compound; symmetry; system; theory; remark; computed smallest direct gap [eV]; lab value
Zn2WO4 (zinc tungsten oxide); C2/c; (001) surface plane, t_film = 10.8 Å; DFT (r2SCAN); doubtful: the cells may differ in a second way, such as a distortion that only some of them made, so their differences needn't come from the stated change; 1.942; -
vacancy-ordered double perovskite Cs2SnBr6; Fm-3m; (111) surface, 6.2 Å film; PBE0@PBE; -; 3.696; -
Sn5Ge3O8; Pmm2; -; hybrid DFT (HSE06); -; 0.703; -
CdZnS2 (cadmium zinc sulfide); Pna21; -; HISS; -; 3.157; -
pyrite-type RuSe2; -; (001) surface plane, t_film = 6.0 Å; HSE06@PBE; -; 1.342; -
BaBF5; Pmn21; -; r2SCAN+SOC; -; 8.577; -
BaMgF4 (barium magnesium fluoride); Cmcm; (010) surface plane, t_film = 21.6 Å; r2SCAN+SOC; -; 7.681; bulk BaMgF4 (Cmc21): optical gap = 9.5 eV (absorption onset from transmission and excitation spectra)
Sr2SiF8; C2/m; (001) surface, 13.1 Å film; DFT (PBEsol); -; 5.663; -
BaSr4O5 (barium strontium oxide); C2/m; (010) surface plane, t_film = 7.3 Å; DFT (PBEsol); -; 1.867; -
PbSnSe2 (lead tin selenide); P4/nmm; (100) surface plane, t_film = 8.5 Å; DFT (LDA); -; 0.774; -
OsCsNO3; Pnma; (010) surface plane, t_film = 10.9 Å; hybrid DFT (HSE06); -; 4.283; -
CuSnSbSe3; P21/m; (001) surface, 8.7 Å film; HISS; -; 1.161; -